DFT results

1. samarium rhodium germanide Sm2RhGe3 (P63/mmc), (10-12) surface plane: DFT (r2SCAN) work function 3.3 eV
2. tantalum tungsten boride Ta2WB2 (P4/mbm), (211) surface plane: DFT (r2SCAN) work function 4.2 eV
3. strontium nickel phosphide SrNi5P2 (Immm), (100) surface plane: DFT (r2SCAN) work function 3.7 eV
4. intermetallic Ta3W(112) surface (Immm): DFT (r2SCAN) work function 4.8 eV
5. Zr6C5O (C2/m), (131) surface: DFT (r2SCAN) work function 3.1 eV
6. intermetallic TaNb8(301) surface (I4/mmm): DFT (r2SCAN) work function 4.6 eV
7. SnSe2 (stannic selenide) (I4/mcm), (112) surface plane: r2SCAN+rVV10 work function 4.4 eV; vs expt.: SnSe2 (1T (CdI2-type), P-3m1): work function = 5.35 eV (film, (001) face, UPS)
8. CsCl-type AlOs(210) surface: DFT (r2SCAN) work function 4.5 eV
9. La2IrCu3 (R-3m), (11-20) surface: DFT (r2SCAN) work function 2.8 eV
10. Ti6CO2(2-1-12) surface (P-31m): DFT-PBEsol work function 3.5 eV
11. zirconium tantalum silicide Zr5TaSi4 (P4/m), (121) surface plane: DFT (r2SCAN) work function 3.8 eV
12. lanthanum palladium phosphide LaPd5P2 (Immm), (110) surface plane: DFT (r2SCAN) work function 3.5 eV
13. niobium manganese phosphide NbMnP (Pnma), (013) surface plane: DFT (r2SCAN) work function 4.1 eV
14. Y2Al3Si4 (Cmce), (110) surface: DFT (r2SCAN) work function 3.8 eV
15. As3Te4 (R-3m), (10-17) surface: DFT (LDA) work function 4.6 eV
16. lead telluride PbTe2 (I4/mcm), (001) surface plane: r2SCAN+rVV10 work function 3.5 eV
17. intermetallic Hf2CoIn(20-1) surface (C2/m), spin-restricted: r2SCAN+rVV10 work function 3.9 eV
18. intermetallic CrCoGa2(110) surface (Fm-3m): DFT (r2SCAN) work function 4.7 eV
19. intermetallic MnPd2(131) surface (Cmmm): DFT (r2SCAN) work function 4.6 eV
20. intermetallic CeZrIn6(112) surface (P4/mmm): DFT-PBEsol work function 4.0 eV
21. uranium cobalt germanide U2CoGe2 (C2/m), (11-2) surface plane: DFT (r2SCAN) work function 3.8 eV
22. cobalt nickel silicide CoNi3Si4 (P21/m), (011) surface plane, spin-restricted: RPBE work function 4.5 eV
23. thulium cadmium nitride Tm3CdN (Pm-3m), (210) surface plane: DFT (r2SCAN) work function 3.0 eV
24. ThFe3Al2 (P6/mmm), (10-12) surface: DFT (r2SCAN) work function 3.6 eV